Compound & Space group & Case & Theory & Remark & Result & experiment \\
\hline
rhombohedral InGaO$_{3}$ & R-3 & neutral Ga$_\text{i}$, 40-atom host supercell, chemical potentials taken from the elemental phases & MACE-MPA-0 (machine-learned potential) & - & defect formation enthalpy ΔH$_{f}$ 3.60 eV & - \\
trigonal ordered PtS$_{0.75}$Se$_{1.25}$ & P3m1 & Nb$_\text{Pt}$ (site 4 of 4), 1 of 12 replaced & rev-vdW-DF2 & - & lattice parameter a 3.662 Å; c 20.65 Å; mean distance between the dopant and its 6 nearest neighbours 2.631 Å; volume change per atom 2.032 % & - \\
TaWN2 & P-6m2 & (11-20) surface, 4.4 Å film & GGA-PBE & - & work function Φ 4.04 eV & - \\
HfZrN2 & P-1 & neutral N vacancy (next to 2 Hf and 4 Zr), 32-atom cell, from the pure elements & r²SCAN & doubtful: it includes the strain energy of another functional's geometry & defect formation enthalpy ΔH$_{f}$ 3.44 eV & - \\
trigonal Mg$_{3}$STe$_{2}$ (11-20) surface & P-3m1 & film thickness 10.0 Å & GGA-PBEsol & - & computed band gap 0.49 eV & - \\
InGaS3 & R32 & - & LDA & - & computed band gap 0.30 eV & InGaS3 (P61): band gap 2.73 eV (imaging spectroscopic ellipsometry) \\
GaScO3 & Cm & - & GGA-PBEsol & - & lattice parameter a 12.65 Å; b-axis lattice constant 3.163 Å; c 6.030 Å; density 4.632 g/cm^3; average nearest-neighbour interatomic distance 1.920 Å; Sc–neighbour distance averaged over the 4 closest atoms 2.009 Å & - \\
3R-molybdenum(IV) telluride & R3m & two-dimensional structure, 1-layer & r²SCAN & - & electron affinity (EA) 3.83 eV & MoTe2 (P63/mmc): electron affinity 4.14 eV (film, 5.6 nm, UPS valence edge combined with the Tauc gap) \\
hexagonal NbMo$_{3}$S$_{8}$ & P-6m2 & neutral V$_\text{Mo}$ (site 1 of 2), cell size N$_{atoms}$ = 36 & LDA & doubtful & N(E) within ~0.4 eV of E$_{F}$ 0.414 states/eV per atom & - \\
BiSbTe$_{3}$ & - & neutral V$_\text{Bi}$ in a sheet, 20-atom host supercell, chemical potentials taken from the elemental phases & LDA & doubtful: it includes the strain energy of another functional's geometry & defect formation enthalpy ΔH$_{f}$ 2.24 eV & - \\
Al4Hf2C5 & R-3m & neutral C vacancy (next to 3 Al and 3 Hf), 33-atom cell & GGA-PBE & - & average nearest-neighbor outward relaxation at the defect site 0.135 Å; largest atomic shift in the host crystal 0.160 Å & - \\
wurtzite AlN & P63mc & neutral N vacancy, under -0.5% of biaxial strain in the (0001) plane, 36-atom cell & PBEsol+D3 & - & net spin magnetisation per cell 0.998 μB; largest atomic spin magnetic moment 0.236 μB & - \\
L11 NiCu (10-10) surface & - & film thickness 4.3 Å & GGA-PBEsol & - & surface energy γ 2.33 J/m^2 & - \\
Bi2Te2Se & R-3m & sheet, 2 layers & MS2 & - & electron affinity (EA) 4.63 eV & - \\
NiAl2 & Immm & (001) surface, 8.0 Å film & r²SCAN & - & N(E) within ~0.2 eV of E$_{F}$ 0.515 states/eV per atom & - \\
zinc-blende CdTe & F-43m & - & HSE06@PBE & - & computed band gap 1.29 eV & band gap 1.47 eV (zinc blende, 298 K) \\
In6N5P & P3m1 & - & GFN1-xTB (tight binding) & - & second-order elastic constant C$_{44}$ 18.60 GPa; Voigt-Reuss-Hill Poisson ratio ν$_{VRH}$ 0.348; hardness (Vickers, empirical estimate) 3.607 GPa & - \\
hexagonal HfSTe & P6$_{3}$mc & two-dimensional structure, 4-layer & PBE+D3(BJ) & doubtful & N(E) within ~0.2 eV of E$_{F}$ 0.295 states/eV per atom & - \\
trigonal NiCuAl$_{3}$ & P-3m1 & - & GGA-PBEsol & - & bulk modulus B$_{0}$ 128 GPa & - \\
tetragonal SiC$_{3}$ & P-4m2 & - & MACE-MPA-0 (machine-learned potential) & - & bulk modulus B$_{0}$ 213 GPa & - \\
rhombohedral InScZnO$_{4}$ & R3m & neutral V$_\text{Zn}$, cell size N$_{atoms}$ = 49 & rev-vdW-DF2 & - & net spin magnetisation per cell 1.999 μB; largest atomic spin magnetic moment 0.238 μB & - \\
orthorhombic ordered MoSe$_{1.5}$Te$_{0.5}$ & Pmm2 & neutral V$_\text{Se}$ (site 3 of 3), cell size N$_{atoms}$ = 24 & HSE06@PBE & - & computed maximum bandgap in the neighbourhood of the Fermi energy 0.624 eV; computed HOMO-LUMO gap 0.624 eV & MoSe1.5Te0.5 (alloy, P63/mmc): optical gap 1.42 eV (1 layer, photoluminescence peak) \\
ordered AlTe$_{0.5}$Se$_{0.5}$ & - & two-dimensional structure & r²SCAN & doubtful & electron affinity (EA) 3.63 eV & - \\
hexagonal Hf$_{2}$S (dihafnium sulfide) & P6$_{3}$/mmc & (10-10) facet, film thickness 5.9 Å & SevenNet-0 (machine-learned potential) & - & surface energy γ 1.52 J/m^2 & - \\